DFT results

According to PET-OMat-S (machine-learned potential), Zr3As (Pm-3n, no. 223) has a shear modulus (Hill average) of 34.52 GPa, a Young's modulus (Hill average) of 92.84 GPa, an elastic constant C11 of 198.5 GPa, an elastic constant C12 of 50.18 GPa, an elastic constant C44 of 19.52 GPa and a Poisson's ratio (Hill average) of 0.345.
According to r²SCAN, Ti5WC3N3 (P4mm, no. 99) has a volume of 10 Å³/atom.
At the LDA level, HfGe2 (Cmcm) shows a formation energy of -0.6 eV/atom.
At the r²SCAN level, Zr2SiGeO8 (I-4m2, no. 119) shows a volume of 11 Å³/atom.
At the BLYP level, SnCoCd2 (P63/mmc, no. 194) (remark: doubtful: it includes the strain energy of another functional's geometry) shows a formation energy of 0.3 eV/atom.
According to revTPSS, layered LiMoO2 (R-3m) has a density of states within about 0.2 eV of the Fermi level of 0.248 states/eV per atom and a mean Fermi velocity of 6.441 10⁵ m/s.
At the SevenNet-0 (machine-learned potential) level, macedonite (PTO) (-1.2% uniaxial strain along [100]) shows a volume of 14 Å³/atom. In the lab, unstrained PbTiO3 (P4mm) shows a volume of 12.67 Å³/atom (158 K, diffraction).
According to PBEsol, defect zinc-blende Si3P4 (remark: without LO-TO splitting) has a highest zone-center phonon of 506 cm-1. Experiment gives Si3P4 (P-43m) a highest zone-centre phonon of 494 cm⁻¹ (nanostructure, infrared absorption).